Calculated properties

compound, space group, system, method, V/N [A^3/atom], lab value
PtAl4Ga, P4/mmm, -, rev-vdW-DF2, 17.9, -
cubic K3VSe4, I-43m, -, PET-OMat-S (machine-learned potential), 32.7, -
trigonal TaTi5C6, P-3m1, -, PET-OMat-S (machine-learned potential), 10.4, -
wurtzite HgTe, -, -, SCAN+rVV10, 33.8, HgTe (F-43m): volume 34.01 Å³/atom (diffraction)
triclinic In2GaAlSb3As, P1, -, PBEsol, 29.9, -
rhombohedral MgZnSeTe, R3m, (0001) in-plane biaxial strain of -0.8%, PBEsol, 26.9, -
trigonal BaAu2AgZn2, P-3m1, -, PBEsol, 21.3, -
cubic Sc3AlN4, Pm-3m, at a pressure of 15 GPa, r2SCAN, 10.2, -
tetragonal K2OsO2Br4, I4/mmm, -, PBEsol, 26.7, -
tetragonal Ge5Si, I-4m2, -, SOGGA, 22.0, -
monoclinic SnPtS3Se, Pm, -, BEEF-vdW, 24.3, -
rhombohedral Hf3S2SeTe3, R3, (0001) in-plane biaxial strain of -1%, r2SCAN+D3(BJ), 26.7, -
orthorhombic BSeCl, Amm2, +1% [010] uniaxial strain, rVV10, 24.2, -
tetragonal ZrTiNi2Ge4, P4mm, at a pressure of 20 GPa, rev-vdW-DF2, 13.7, -
monoclinic La4Rh4AgAu, C2/m, -, PET-OMat-S (machine-learned potential), 23.8, -
hcp Zn, P6_3/mmc, unrelaxed symmetry: Cmcm, HSE06, 15.1, volume 15.21 Å³/atom (diffraction)
SrMg4Sc, F-43m, +0.8% uniaxial strain along [110], r2SCAN+D3(BJ), 26.5, -
triclinic Mg2PbSiPAs3, P1, -, SevenNet-0 (machine-learned potential), 26.7, -
CdZn5STe5, Cm, -, r2SCAN, 28.0, -
tetragonal Ag2ScGaSe4, I-4, -, PBE0, 26.5, -
monoclinic MgPb3Sn2Te6, C2/m, at a pressure of 8 GPa, HSE06, 28.3, -
monoclinic YFeSi2, C2/m, -, r2SCAN+rVV10, 16.1, -
cubic CaSnO3, -, -, r2SCAN, 13.0, volume 10.97 Å³/atom (diffraction)
orthorhombic Ba2NaO3, Immm, -, GAM, 19.7, -